Simulation summary

trigonal Bi2Mg4O9 in P-3c1 by DFT-r2SCAN => atomic volume 11.5 Å3/atom
Hf2Ni in I4/mcm by DFT-r2SCAN => atomic volume 17.7 Å3/atom; vs expt.: volume = 17.95 Å³/atom (diffraction)
CsRh2As2 in I4/mmm by rev-vdW-DF2 => atomic volume 23.6 Å3/atom
TaMoTe4 in Pmn21 by r2SCAN+rVV10 => atomic volume 26.1 Å3/atom